DFT results

- PbAl2O(BO3)2 (R-3c): DFT (r2SCAN) V/N 14.2 A^3/atom
- WTc2Si (P4/mmm): DFT (r2SCAN) V/N 14.0 A^3/atom
- VB3 (P63/mmc): DFT (r2SCAN) V/N 7.8 A^3/atom
- NaPrTe2 (I41/amd): r2SCAN+rVV10 V/N 33.1 A^3/atom; vs expt.: NaPrTe2 (Fd-3m): volume = 33.19 Å³/atom (diffraction)
- Mn13V2O30 (R-3): r2SCAN+U+rVV10 V/N 11.9 A^3/atom
- silicon(IV) oxide (SiO2) (Ia-3d): DFT (r2SCAN) V/N 17.2 A^3/atom; vs expt.: SiO2 (P3221): volume = 12.56 Å³/atom (diffraction)
- Mg7Hg6ReTe14 (R3): r2SCAN+rVV10 V/N 33.8 A^3/atom
- copper(II) metavanadate (CuV2O6) (Pbam): hybrid DFT (HSE06) V/N 14.5 A^3/atom
- pyrochlore erbium dititanate: hybrid DFT (HSE06) V/N 11.4 A^3/atom
- Ac5Rh2O12 (C2/m): DFT (r2SCAN) V/N 16.6 A^3/atom
- Nb4Al2C3 (P63/mmc): DFT (r2SCAN) V/N 13.9 A^3/atom
- Mg2V4B10F (C2/m): DFT (r2SCAN) V/N 8.8 A^3/atom